Simulation summary

rSCAN run on orthorhombic GeO6Si2 (C222, #21) finished: theoretical electronic band gap = 5.39 eV
HSE06@PBE run on rhombohedral yttrium orthoaluminate (YAlO3) (R-3c, #167), keeping the InAlO3 lattice finished: theoretical electronic band gap = 6.97 eV
DFT-LDA run on rhombohedral S3Se2Zn5 (R3m, #160) finished: theoretical electronic band gap = 1.45 eV
r2SCAN meta-GGA run on monoclinic HfN6Zr5 (C2/m, #12), +1.5% equibiaxial strain in (010), other strain components zero finished: theoretical electronic band gap = 0.00 eV
r2SCAN meta-GGA run on cubic scandium monoselenide (ScSe) (Fm-3m, #225), keeping the ScS lattice finished: theoretical electronic band gap = 0.00 eV
HSE06@PBE run on α-quartz SiO2 (P3221), -1% biaxial strain in the (0001) plane finished: theoretical electronic band gap = 7.73 eV [expt.: unstrained SiO2 (hexagonal, P3121): band gap = 8.9 eV (direct)]
DFT (PBE) run on tetragonal vanadium nitride (VN) (P4/nmm, #129) finished: theoretical electronic band gap = 0.00 eV [expt.: VN (NaCl type, Fm-3m): band gap = 0 eV (a metal, no gap)]
GFN1-xTB (tight binding) run on tetragonal GeN8Si4Zr (I-4, #82), ε_biax = +1.6% in the (001) plane finished: theoretical electronic band gap = 2.08 eV
DFT (PBE) run on monoclinic Na2Se2Zn (P2_1/c, #14), keeping the Na2ZnS2 lattice finished: theoretical electronic band gap = 1.94 eV [expt.: unstrained Na2Se2Zn (Ibam): band gap = 2.9 eV (powder, diffuse reflectance)]
HSE06@PBE run on hexagonal indium monotelluride (InTe) (P-6m2, #187) finished: theoretical electronic band gap = 0.72 eV [expt.: InTe (I4/mcm): band gap = 0.22 eV (polycrystal, optical absorption)]
WC run on tin monoxide (SnO), sheet finished: theoretical electronic band gap = 3.01 eV
mBJ run on K2CuSbCl6 (Fm-3m) finished: theoretical electronic band gap = 1.03 eV